First-principles data

crystal  symmetry  system  method  remark  result  measured
Ti$_{4}$CN$_{3}$  P4/mmm  uniaxial strain ε = -2% along [001]  GFN1-xTB (tight binding)  -  cell volume per atom 9.3 Å³/atom  -
ordered Ta$_{0.25}$Nb$_{0.75}$N  Pmm2  (001) in-plane biaxial strain of +1.5%  PBEsol  -  E$_{strain}$ 10.90 meV atom⁻¹; average in-plane stress (tensile positive) 10.75 GPa  -
rock-salt ZrN  Fm-3m  +3% biaxial strain in the (001) plane  PET-OMAD-S (machine-learned potential)  -  cell volume per atom 12.4 Å³/atom  unstrained ZrN (Fm-3m): volume = 11.99 Å³/atom (diffraction)
intermetallic AuAgSn$_{2}$  P3m1  -  PBEsol  -  electronic DOS in a window of about ±0.4 eV centered on the Fermi energy 0.371 states/eV per atom  -
RuRhCo2  Cmmm  +1.6% biaxial strain in the (001) plane, other dimensions held  RPBE  -  electronic DOS in a window of about ±0.2 eV centered on the Fermi energy 1.383 states/eV per atom; avg. Fermi velocity v$_{F}$ 3.471 10⁵ m/s; spin polarisation of the electronic states near the Fermi level -8.56 %; largest atomic spin magnetic moment 1.088 Bohr magnetons  -
TiTa$_{4}$NbC$_{6}$ (titanium tantalum niobium carbide)  P3m1  -  PBEsol  -  formation enthalpy -0.72 eV per atom  -
MgZn3O4  P3m1  +0.8% biaxial strain in the (0001) plane  r2SCAN  -  electron band mass 0.24 m_0  -
ordered Mg$_{0.875}$Zn$_{0.125}$O  P2/m  -  r2SCAN  -  orientationally averaged effective hole mass (harmonic average) 2.361 m_0  -
Li$_{4}$AgCl$_{5}$ (lithium silver chloride)  I4/mmm  -  PBE  -  cell volume per atom 18.6 Å³/atom  -
GaTe  -  sheet, +3% uniaxial strain in its plane, at right angles to a shortest lattice vector  WC  -  orientationally averaged effective hole mass (harmonic average) 1.478 m_0  -
MoTaN$_{2}$ (molybdenum tantalum nitride)  P6$_{3}$/mmc  -  MACE-MPA-0 (machine-learned potential)  without LO-TO splitting  highest Γ-point phonon frequency 523 1/cm  -
intermetallic PdPt$_{3}$  Pmmm  -  PBEsol  -  density 19.32 g/cc; mean nearest-neighbour distance 2.756 angstrom; unit-cell parameter a 2.756 angstrom; lattice parameter b 3.907 angstrom; cell parameter along the c axis 5.520 angstrom; ⟨d$_{NN}$⟩ (Pt site, 12-fold coordination) 2.760 angstrom  -
BePbSSe  R3m  -  r2SCAN  doubtful: it includes the strain energy of another functional's geometry  formation enthalpy -0.62 eV per atom  -
BiTiO$_{3}$ (bismuth titanium oxide)  R3m  -  SevenNet-l3i5 (machine-learned potential)  -  second-order elastic constant C$_{44}$ 41.83 GPa; largest normal-mode wavenumber at the simulation cell's Brillouin-zone center 567.7 1/cm; Voigt-Reuss-Hill Poisson ratio ν$_{VRH}$ 0.304; polycrystalline P-wave velocity 4.235 km s⁻¹; v$_{t}$ (polycrystal) 2.246 km s⁻¹; Debye temperature from elastic constants 316.0 K  -
CaAl2HfO6  R32  -  LDA  -  orientationally averaged effective hole mass (harmonic average) 0.913 m_0  -
intermetallic Ti$_{2}$CoCu  P4/mmm  (100) in-plane biaxial strain of +0.5%  PBEsol  doubtful  net magnetic moment μ 0.08 μ_B/atom  -
Li2CuO2  Immm  -  SevenNet-0 (machine-learned potential)  -  cell volume per atom 10.1 Å³/atom  volume = 9.62 Å³/atom (diffraction)
MgO (magnesium oxide)  -  +3% biaxial strain in (001), no Poisson relaxation  r2SCAN  -  orientationally averaged effective hole mass (harmonic average) 0.874 m_0; E$_{strain}$ 18.56 meV atom⁻¹; average in-plane stress (tensile positive) 10.30 GPa  -
SnSb$_{7}$ (tin antimonide)  R3m  -  PBE+D3(BJ)  -  electronic DOS in a window of about ±0.2 eV centered on the Fermi energy 0.331 states/eV per atom  -
ZrNbCN  P4/mmm  -1% uniaxial strain along [001]  r2SCAN  -  computed band gap E$_{g}$ 0.00 eV  -
SnO (tin oxide)  -  sheet, strained -0.8% along both in-plane axes  HSE06@PBE  -  electron affinity χ 2.71 eV  -
In3AlP4  R3m  +2% biaxial strain in the (0001) plane  PBEsol  -  ε$_{⊥}$ (normal to the (0001) plane) -1.141 %  -
Pb3SSe2  C2/m  +3.6% biaxial strain in the (001) plane, other dimensions held  LDA  -  computed band gap E$_{g}$ 0.00 eV  -
ordered Ge$_{0.5}$Sn$_{0.5}$O$_{2}$  Cmmm  in the GeTiO$_{4}$ lattice  revPBE  -  computed E$_{g}$ (direct) 1.159 eV  -